Calculated properties

| compound | symmetry | case | experiment | functional | remark | computed band gap [eV] |
|---|---|---|---|---|---|---|
| TaNb4C5 | R-3m | +4.5% biaxial strain in the (0001) plane | - | GGA-PBE | - | 0.00 |
| HgSiN2 | P3m1, trigonal | +1.2% biaxial strain in the (11-20) plane | - | GGA-PBEsol | - | 0.00 |
| BiInO2Te | I4mm, tetragonal | - | - | PBE+D4 | - | 0.00 |
| SnSi5C6 | P3m1, trigonal | -4.5% biaxial strain in the (0001) plane | - | GLLB-SC | - | 0.82 |
| Re2MoS5Se | - | 2D sheet | - | WC | - | 0.32 |
| AlB5As6 | P-6m2, hexagonal | - | - | revPBE+D3(BJ) | - | 0.00 |
| SnPtSe4 | P2/c | - | - | LDA | - | 0.00 |
| CdZn3Se2Te2 | Pm, monoclinic | - | - | GGA-PBEsol | - | 0.55 |
| Li2AuGe | F-43m, cubic | at 1.5 GPa | - | GGA-PBE | - | 0.00 |
| InGaSSe | - | 2D sheet, +4.8% uniaxial strain in its plane, at right angles to a shortest lattice vector | - | HSE06@PBE | - | 1.86 |
| ZrMoSi4 | P2, monoclinic | -1.6% uniaxial strain along [001] | - | GGA-PBEsol | - | 0.00 |
| Si5GeN8 | Pm, monoclinic | - | - | LDA | - | 3.91 |
| RbLaHfZrO6 | Cm, monoclinic | - | - | HSE06@PBE | - | 5.25 |
| HfZrO4 | P-4m2 | -3% uniaxial strain along [001] | - | PW91 | - | 3.98 |
| YScAlN3 | P3m1, trigonal | +1.2% uniaxial strain along [1-100] | - | WC | - | 0.21 |
| LaScO3 | R-3c, rhombohedral | at 6 GPa | LaScO3 (Pnma) at ambient pressure: band gap 6.0 eV (onset of optical conductivity) | GW (G0W0 from PBE) | - | 6.14 |
| WSSe | - | 2D sheet, +3.2% biaxial strain in its plane | - | HSE06@PBE | - | 1.55 |
| Ge3Si | Cm, monoclinic | -1.5% biaxial strain in the (001) plane | - | mBJ | - | 0.95 |
| WMo3Se8 | Pmm2, orthorhombic | - | - | rev-vdW-DF2 | - | 0.86 |
| BiScO3 | Pm-3m, cubic | - | - | SCAN | - | 0.98 |
| Ag2PbO2 | C2/c, monoclinic | -1% uniaxial strain along [100] | - | GGA-PBE | - | 1.33 |
| SrZrO2Te | P4/mmm, tetragonal | - | - | GGA-PBE | - | 1.50 |
| Zn4SSe2Te | P3m1, trigonal | - | - | PBE0 | - | 2.12 |
| GaAl3N4 | P-43m | -1% biaxial strain in the (001) plane | Al0.75Ga0.25N (alloy, wurtzite, P63mc): band gap 5.25 eV (film, 300 K, deep-UV photoluminescence) | GGA-PBEsol | - | 3.25 |
| MgCd2Te3 | P3m1 | - | - | GW (G0W0 from LDA) | - | 1.80 |
| ScInBN3 | P-3m1, trigonal | - | - | HSE | - | 1.83 |
| Zr3MoC4 | C2/m | +3% uniaxial strain along [001] | - | GGA-PBE | - | 0.00 |
| K2NiF4-type Ba2SnO4 | - | +1.5% biaxial strain in the (110) plane | - | PBE0@PBE | - | 4.97 |
| PdCuAuIn | F-43m | at 5 GPa | - | LDA | - | 0.00 |
| GeBi2Sb2Te7 | P3m1, trigonal | - | - | GW (G0W0 from PBEsol) | doubtful: the step to a band edge, which was taken from another method's bands, may not hold here | 0.39 |
| fluorite-type BaCl2 | - | - | - | GW (G0W0 from PBE) | - | 7.71 |
| gray antimony (Sb) | - | +1.5% uniaxial strain along [11-20] | unstrained Sb (amorphous): band gap 0.1 eV | GGA-PBE | - | 0.00 |